compound; space group; case; method; remark; result; lab value
Al₃Zr₂NbN₆; P3m1, no. 156; -; GGA-PBE; -; enthalpy of formation -1.2 eV atom⁻¹; -
TiHfCN; P4/mmm; +2% biaxial strain in the (001) plane; AM05; -; "density of states within about 0.2 eV of the Fermi energy 0.286 states/eV per atom; ⟨vF⟩ 6.825 10⁵ m/s"; -
WCo7; P4/mmm; -; vdW-DF-C09; doubtful: it includes the strain energy of another functional's geometry; enthalpy of formation 0.0 eV atom⁻¹; -
Ni₅Sc; P6/mmm, no. 191; -2.4% axial strain along [0001] at fixed cross-section; RPBE; -; magnetization M 0.3 Bohr magnetons per atom; -
SnSi4C5; P3m1; +1.6% biaxial strain in the (0001) plane; PBE0@PBE; -; theoretical bandgap 2.3 eV; -
Ga₂CO; P3m1, no. 156; -; GGA-PBE; -; theoretical bandgap 0.0 eV; -
LaMnSi2; Cmcm; +1.2% biaxial strain in the (100) plane; LAK; -; magnetization M 0.8 Bohr magnetons per atom; unstrained LaMnSi2 (Cmcm): saturation moment per atom = 0.45 μB (powder, 4.2 K, magnetisation extrapolated to infinite field)
cooperite (platinum(II) sulfide); -; -; GGA-PBE; -; compression modulus 131 GPa; -